{"formula": "Al7Nb3Ru2", "sg": "Fmmm", "case": "-1.5% (100) biaxial strain", "xc": "SCAN", "D(E) averaged from about 0.4 eV below to about 0.4 eV above E_F [states/eV per atom]": 0.646}
{"formula": "AgMnPbPt", "sg": "F-43m", "xc": "r2SCAN+rVV10", "magnetic moment [μB per atom]": 1.12}
{"formula": "C6NbTa2W3", "sg": "Cm", "xc": "DFT (PBE)", "calculated electronic band gap [eV]": 0.00}
{"formula": "Sn2CSi5", "sg": "Cmm2", "xc": "TPSS", "remark": "doubtful: it includes the strain energy of another functional's geometry", "formation energy per atom [eV atom⁻¹]": 0.34}
{"formula": "MnO6RbV", "sg": "Imma", "xc": "RPBE", "magnetic moment [μB per atom]": 0.11}
{"formula": "ordered Nb0.5Ta0.5N", "sg": "P-3m1", "xc": "rev-vdW-DF2", "lowest zone-centre optic mode frequency (negative when imaginary) [cm^-1]": 172.4}
{"formula": "B2 RuAl", "sg": "Pm-3m", "case": "+1% biaxial strain in the (111) plane", "measured": "unstrained RuAl (Pm-3m): volume = 13.39 Å³/atom (diffraction)", "xc": "rev-vdW-DF2", "V/N [Å³/atom]": 13.7}
{"formula": "Lu2FeAlO6", "sg": "I4/m", "xc": "TPSS", "remark": "not the ground state", "magnetic moment [μB per atom]": 0.10}
{"formula": "ordered Hf0.25Ti0.75O2", "sg": "Immm", "xc": "DFT (PBEsol)", "remark": "doubtful: it includes the strain energy of another functional's geometry", "ΔE vs. Cmmm order [meV per atom]": 2.175}
{"formula": "ordered Hf0.5Ti0.5GeSi", "sg": "C2", "case": "+1.2% (001) biaxial strain", "xc": "MACE-MPA-0 (machine-learned potential)", "strain energy [meV per atom]": 3.690, "mean biaxial stress (tension positive) [GPa]": 3.001}
{"formula": "MoAl2", "sg": "Fm-3m", "xc": "DFT (r2SCAN)", "remark": "doubtful", "magnetic moment [μB per atom]": 0.57}
{"formula": "Bi2GeTe4", "case": "sheet", "xc": "WC", "lowest zone-centre optic mode frequency (negative when imaginary) [cm^-1]": 29.25}
{"formula": "fluorite-type CoSi2", "sg": "Fm-3m", "xc": "DFT (PBEsol)", "D(E) averaged from about 0.2 eV below to about 0.2 eV above E_F [states/eV per atom]": 0.343, "average Fermi velocity [10⁵ m/s]": 7.425}
{"formula": "Al2HgS4", "sg": "P-42m", "measured": "Al2HgS4 (I-4): volume = 22.07 Å³/atom (diffraction)", "xc": "DFT (r2SCAN)", "V/N [Å³/atom]": 22.7}
{"formula": "RbKCd2F6", "sg": "Fm-3m", "case": "on the lattice of RbKZn2F6", "xc": "DFT (PBE)", "remark": "doubtful", "calculated electronic band gap [eV]": 3.14}
{"formula": "O2Sn", "sg": "P3221", "measured": "O2Sn (P42/mnm): volume = 11.92 Å³/atom (diffraction)", "xc": "DFT (r2SCAN)", "V/N [Å³/atom]": 16.7}
{"formula": "Hf2ZrSnO8", "sg": "Pmm2", "xc": "DFT (PBEsol)", "V/N [Å³/atom]": 11.1}
{"formula": "half-Heusler ScPdSb", "sg": "F-43m", "case": "+2.25% biaxial strain in the (110) plane", "xc": "r2SCAN+rVV10", "strain energy [meV per atom]": 12.24, "mean biaxial stress (tension positive) [GPa]": 4.062}
{"formula": "hexagonal B2Nb", "xc": "DFT (r2SCAN)", "lowest zone-centre optic mode frequency (negative when imaginary) [cm^-1]": 425.6}
{"formula": "CdK2O6Se2", "sg": "R-3m", "measured": "volume = 16.14 Å³/atom (298 K, diffraction)", "xc": "DFT (PBEsol)", "V/N [Å³/atom]": 16.1}
{"formula": "C4PdPtRb4", "sg": "P-3m1", "xc": "DFT (PBEsol)", "V/N [Å³/atom]": 25.8}
{"formula": "BrNbP", "sg": "P-6m2", "xc": "DFT (LDA)", "D(E) averaged from about 0.4 eV below to about 0.4 eV above E_F [states/eV per atom]": 0.694}
{"formula": "Ga2InP3", "sg": "P3m1", "case": "+1.5% (0001) biaxial strain", "xc": "DFT (PBEsol)", "remark": "doubtful", "ε_∞ (isotropic average)": 11.49, "mean long-wavelength refractive index": 3.390}
{"formula": "Al2Co13Er3", "sg": "R-3m", "xc": "DFT (PBE)", "a [angstrom]": 4.831, "unit-cell parameter c [angstrom]": 36.48}
{"formula": "GePb", "sg": "F-43m", "case": "fixed SnGe cell", "xc": "PW91", "D(E) averaged from about 0.2 eV below to about 0.2 eV above E_F [states/eV per atom]": 0.129}
{"formula": "AlBiLa2O6", "sg": "P4/mmm", "xc": "DFT (r2SCAN)", "density [g/cm³]": 7.178, "mean nearest-neighbour (NN) spacing [angstrom]": 2.122, "a [angstrom]": 4.179, "unit-cell parameter c [angstrom]": 8.078, "mean distance between the bismuth site and the 6 closest atoms [angstrom]": 2.151}
{"formula": "O6Pb4Zr", "sg": "R-3c", "xc": "RPBE", "remark": "doubtful: it includes the strain energy of another functional's geometry", "formation energy per atom [eV atom⁻¹]": -1.38}
{"formula": "F12MnP2", "sg": "I-42d", "xc": "DFT (r2SCAN)", "maximum local spin moment [Bohr magnetons]": 4.670}
{"formula": "BiP12Pb", "sg": "P-1", "xc": "PBE+D3(BJ)", "D(E) averaged from about 0.4 eV below to about 0.4 eV above E_F [states/eV per atom]": 0.367}
{"formula": "ordered W0.5Mo0.5S2", "case": "sheet", "xc": "DFT (PBE)", "ionisation energy [eV]": 5.85}
{"formula": "rutile O2Ti", "sg": "P42/mnm", "case": "+1.5% (001) biaxial strain", "xc": "GFN1-xTB (tight binding)", "lowest zone-centre optic mode frequency (negative when imaginary) [cm^-1]": -172.7}
{"formula": "h-BN", "measured": "BN (hexagonal layered, P63/mmc): smallest direct gap = 6.36 eV (film, 300 K, photocurrent excitation spectroscopy)", "xc": "DFT (LDA)", "calculated minimum direct band gap [eV]": 3.477}